Calculations on AgZn₂AlS₄ (space group I4̄2m) with r2SCAN+D4 yield a static relative permittivity of 8.2.

Calculations on Ba2CdBi2 (space group Cmc21) with SevenNet-l3i5 (machine-learned potential) yield a B0 of 19 GPa.

Calculations on In2GaN2As (space group P3m1) with r2SCAN yield a density of states within about 0.2 eV of the Fermi energy of 0.082 states/eV per atom.

Calculations on Cs₂NaAlBr₆ (space group Fm3̄m) with HSE06 yield a Poisson's ratio (Voigt–Reuss–Hill average) of 0.259, a longitudinal sound speed in the polycrystalline material of 2.762 km/s, a transverse sound velocity vt of the polycrystalline aggregate of 1.574 km/s and a Debye characteristic temperature from elastic data of 162.3 K.

Calculations on BaAuO₂ (space group C2/m) with HSE03 yield a calculated band gap Eg of 0.00 eV.

With HSE06, we obtain for Hg₂Pb₂TeSe₃ (space group Fmm2) a calculated band gap Eg of 0.71 eV.

Calculations on MnCoRhSn (space group Pmmm) with WC yield a density of states within about 0.2 eV of the Fermi energy of 0.428 states/eV per atom, a Fermi velocity averaged over the Fermi surface of 2.889 10⁵ m/s, a spin polarization ratio near the Fermi energy of 24.41 % and a max. atomic spin moment ms of 3.460 μ_B.

Calculations on TaGe2 (space group Fddd) with r2SCAN yield a mean atomic volume of 16.2 Å³/atom. As measured, TaGe2 (P6222) has a volume of 15.79 Å³/atom (diffraction).